ordered Ti₀.₅Zr₀.₅N (#123), neutral O interstitial defect (Oᵢ), 32-atom simulation cell / r2SCAN / largest shift of a host atom: 0.563 Å
CoIr₂Ni₅Si₈ (#6) / r2SCAN / volume: 12.5 Å³/atom
AlBN2 (R3m), (11-20) surface, 5.7 Å film / rev-vdW-DF2 / computed band gap: 2.68 eV
Rb₃CuO₂ (#14), neutral H interstitial defect (Hᵢ), 24-atom simulation cell / r2SCAN / net spin moment of the cell: 0.999 μB / largest spin moment on one atom: 0.061 μB
Ca4HfSn3O12 (P-1) / LDA / volume: 12.1 Å³/atom
calcium difluoride (CaF₂) (#225) / PET-MAD-S 1.6 (machine-learned potential) / volume: 13.5 Å³/atom; vs measured: volume 13.50 Å³/atom (100 K, diffraction)
(110)-oriented ordered Mg₀.₅Zn₀.₅O surface (#123), 8.4 Å slab / LDA / surface energy: 1.01 J/m2
HfW2MoN4 (Pm) / r2SCAN / volume: 10.5 Å³/atom
Pt3Sn (R-3m) / PBEsol / volume: 16.1 Å³/atom; vs measured: Pt3Sn (Pm-3m): volume 16.00 Å³/atom (diffraction)
Ni2Cu2N (P4/mmm), Al substituting for Cu, 25% Al / r2SCAN / density of states within about 0.4 eV of the Fermi level: 0.421 states/eV per atom
CaHgP (P-62m) / PBE / volume: 23.2 Å³/atom
TaNb₃S₄Se₄ (#156), S-site N (N_S) (site 1 of 4), 25% N-doped / LDA / density of states within about 0.4 eV of the Fermi level: 0.571 states/eV per atom
BiSb₃TeSe₅, 2D slab / PBEsol / energy of mixing from BiSb3Te6 and BiSb3Se6 as such sheets: 18.72 meV/atom
HfTiGe₂Si₂ (#22), Ti-site Zr (Zr_Ti), on 1 of 6 sublattice sites / r2SCAN / lattice constant a: 5.042 Å / lattice constant b: 8.652 Å / lattice constant c: 8.856 Å / mean distance from the doped site to its 10 nearest neighbours: 2.851 Å / change in volume per atom: 1.219 %
(010)-oriented ordered Hf₀.₅Zr₀.₅H₂ surface (#12), 5.3 Å slab / PBEsol / work function: 2.81 eV
Mg₂ZnO₃ (#139), Mg-site Li (Li_Mg), doped with 10% lithium and biaxially strained by +1.6% in the (001) plane / PBEsol / lattice constant a: 3.044 Å / lattice constant c: 12.43 Å / mean distance from the doped site to its 6 nearest neighbours: 2.184 Å / change in volume per atom: -0.737 %